We ran DFT-PBEsol on the (100) surface of GeSi5 [Imm2] (7.7 Å film, hydrogen-capped) and found that its CBM depth below vacuum is 3.59 eV.
When the ZnO (101̄0) surface (14.2 Å thin film) is calculated with DFT-PBE, the CBM depth below vacuum is 5.00 eV. Experiment gives it an electron affinity of 4.6 eV ((10-10) face).
When neutral Zn on the Pd site (Zn_Pd) in PdZnAl₄ [R3̄m] (24-site supercell, all Δμ = 0 relative to the elemental phases) is calculated with DFT-PBEsol, the defect formation energy is 2.09 eV.
We ran optB88-vdW on a sheet of W₂S₃Se [Cm] (3 monolayers) (remark: doubtful) and found that its ionisation energy is 4.44 eV.